Ti2CrCN2 [P-3m1] was studied in PW91, where its magnetic moment equals 0.40 μB per atom.
Within PBEsol, MoPtNi [Imm2] (+2% uniaxial strain along [001], other dimensions held) is found to have a density of states within about 0.2 eV of the Fermi level of 0.688 states/eV per atom, a mean Fermi velocity of 4.118 10⁵ m/s, an energy relative to the unstrained cell of 7.511 meV/atom and a uniaxial stress, positive in tension of 8.924 GPa.
Within r2SCAN, GaSc5N6 [Amm2] is found to have a volume of 13.1 Å³ per atom.
Within PBE+D3(BJ), Hf2ZrS5Te [P3m1] is found to have a density of states within about 0.2 eV of the Fermi level of 0.164 states/eV per atom.
Within revPBE, Nb [Im-3m] is found to have a volume of 18.3 Å³ per atom. In experiments on it, the volume is 18.07 Å³/atom (diffraction).
Within PBEsol, Sr2FeSnO6 [P4/mmm] (remark: doubtful) is found to have a density of states within about 0.2 eV of the Fermi level of 0.115 states/eV per atom and a spin polarisation near the Fermi level of -15.35 %.
Within PBE, CaTa2O6 [P4_2/mnm] is found to have a volume of 12.7 Å³ per atom. Measurements on CaTa2O6 (Pnma) find a volume of 12.41 Å³/atom (diffraction).
Within r2SCAN, a two-dimensional (2D) nanosheet of InSe is found to have an electron affinity of 3.60 eV.
TaNb2TiCo8 [P3m1] (uniaxial [0001] strain of +1.5%) was studied in PBE, where its volume equals 12.6 Å³ per atom.
Within LAK, GaAlCO [P3m1] (+3.6% strain along [0001], no Poisson relaxation) is found to have a density of states within about 0.2 eV of the Fermi level of 0.053 states/eV per atom.
Rb3Ge3Br2ClI6 [Cm] (biaxial ε∥ = +1.5%, (001) plane) was studied in PBEsol, where its longest distance from Br to its first shell of neighbours equals 2.549 Å and its strain normal to the (001) plane equals -1.782 %.
Within PBE0@PBE, Ba2HfZrO6 [P4/mmm] (under 4.5 GPa) is found to have a theoretical band gap of 5.94 eV.